Simulation summary

formula & symmetry & case & theory & formation energy [eV/atom] & lab value \\
\hline
orthorhombic Y$_{4}$GaN$_{5}$ & #31 & - & r²SCAN & -1.55 & - \\
cubic Ti$_{4}$Mn$_{3}$Ga & #229 & - & PBEsol & -0.28 & - \\
hexagonal FeSc$_{2}$AlO$_{6}$ & #187 & - & HSE06 & -3.07 & - \\
triclinic Sr$_{2}$Y$_{2}$Al$_{3}$TaO$_{12}$ & #1 & - & r²SCAN & -3.44 & - \\
monoclinic InTiO$_{3}$ & #14 & - & r²SCAN+U & -2.58 & - \\
orthorhombic ZrTi$_{2}$Ni$_{3}$As & #63 & - & r²SCAN & -0.51 & - \\
orthorhombic Lu$_{3}$O$_{4}$ & #62 & - & r²SCAN & -3.53 & - \\
LaGeO2(PO4) & P21/c, no. 14 & - & r²SCAN & -2.74 & - \\
trigonal BiS (bismuth monosulfide) & #164 & - & optB86b-vdW & -0.33 & - \\
cubic V$_{3}$FeCo$_{4}$ & #229 & - & r²SCAN+rVV10 & -0.10 & - \\
Fe2Ni2Ir & C2 & - & r²SCAN & -0.12 & - \\
monoclinic Y$_{2}$MgZrSe$_{6}$ & #13 & spin polarization neglected & r²SCAN+rVV10 & -1.83 & - \\
tetragonal Sr$_{2}$O(O$_{3}$) & #77 & - & r²SCAN & -1.74 & SrO2 (I4/mmm): formation enthalpy = -633.6 kJ/mol (298 K, Kubaschewski thermochemical tables) \\
triclinic Y$_{3}$NiO$_{6}$ & #2 & - & r²SCAN+U & -3.16 & - \\
monoclinic IrWO$_{5}$ & #14 & - & r²SCAN+rVV10 & -1.65 & - \\
monoclinic MnGa$_{2}$Si$_{3}$ & #8 & - & r²SCAN & -0.02 & - \\
orthorhombic SrHfO$_{3}$ (strontium hafnium oxide) & #62 & - & r²SCAN & -3.65 & formation enthalpy = -426.26 kcal/mol, or -3.6969 eV/atom (298 K) \\
orthorhombic Sn$_{2}$GeO$_{6}$ & #60 & - & r²SCAN+rVV10 & -1.91 & - \\
tetragonal CsScO$_{2}$ & #122 & - & r²SCAN & -2.92 & - \\
rhombohedral BiAlO3 & R3c & - & optB86b-vdW & -2.27 & - \\
B1 calcium monoselenide & - & - & r²SCAN & -2.32 & formation enthalpy = -383.1 kJ/mol, or -1.985 eV/atom (powder, 298.15 K, aqueous solution calorimetry) \\
hexagonal W$_{3}$C$_{2}$ & #193 & - & r²SCAN & 0.04 & - \\
monoclinic ZrAu$_{2}$AsP & #11 & - & r²SCAN+rVV10 & -0.59 & - \\
monoclinic GeSi$_{2}$N$_{4}$ & #11 & - & r²SCAN & -0.90 & - \\
hexagonal Ba$_{3}$LaRu$_{2}$O$_{9}$ & #194 & - & r²SCAN & -2.46 & - \\
In2Zr3TiS8 & R-3m & - & r²SCAN & -1.47 & - \\
tetragonal CuZn$_{2}$O$_{3}$ & #115 & - & r²SCAN & -1.31 & - \\
KTi22N22 & P4/mmm, no. 123 & - & r²SCAN & -1.84 & - \\
Na2W4O13 & P-1 & - & r²SCAN & -2.27 & - \\
hexagonal Cr$_{2}$GeC (chromium germanium carbide) & #194 & - & r²SCAN & -0.03 & - \\
hexagonal VCr$_{4}$Sb$_{5}$ & #194 & - & r²SCAN & -0.18 & - \\
orthorhombic LuFeBC & #26 & - & r²SCAN & -0.32 & - \\